First-principles data

rhombohedral Cm2AsS (R-3m, No. 166)
functional: r2SCAN
volume: 24.3 Å³/atom

orthorhombic CsFeO4 (Pnma, No. 62)
functional: r²SCAN+U
volume: 18.9 Å³/atom

tetragonal HfV2Al4 (I4/mmm, No. 139)
functional: r2SCAN
volume: 15.8 Å³/atom

orthorhombic Pd13Cu3 (Amm2, No. 38)
functional: r2SCAN
volume: 14.4 Å³/atom

hexagonal KMo3Te3 (P6_3/m, No. 176)
functional: r²SCAN+rVV10
volume: 26.4 Å³/atom

monoclinic Y2PtGe2 (C2/m, No. 12)
functional: r2SCAN
volume: 20.9 Å³/atom

trigonal CsNi2S3 (P-3m1, No. 164)
functional: r2SCAN
volume: 23.0 Å³/atom

monoclinic Sr3Zn2Ga2 (C2/m, No. 12)
functional: r2SCAN
volume: 29.0 Å³/atom

hexagonal TiCrAlC (P6_3mc, No. 186)
functional: r2SCAN
volume: 12.5 Å³/atom

tetragonal Cu8Ag (I4/mmm, No. 139)
functional: r2SCAN
volume: 12.1 Å³/atom

orthorhombic ScPd2Sn2 (Pmmn, No. 59)
functional: r2SCAN
volume: 20.3 Å³/atom

tetragonal LaCu4Zn2 (I4/mmm, No. 139)
functional: r2SCAN
volume: 15.3 Å³/atom

orthorhombic Ca3Ir4Si4 (Immm, No. 71)
functional: r2SCAN
volume: 18.5 Å³/atom
measured: Ca3Ir4Si4 (I-43m): volume 18.55 Å³/atom (diffraction)

trigonal SrPdSbO6 (P312, No. 149)
functional: r2SCAN
volume: 14.2 Å³/atom

orthorhombic Y4BiAs2 (Cmcm, No. 63)
functional: r²SCAN+rVV10
volume: 27.5 Å³/atom

tetragonal La2TiIr4P3 (P-4m2, No. 115)
functional: r2SCAN
volume: 17.4 Å³/atom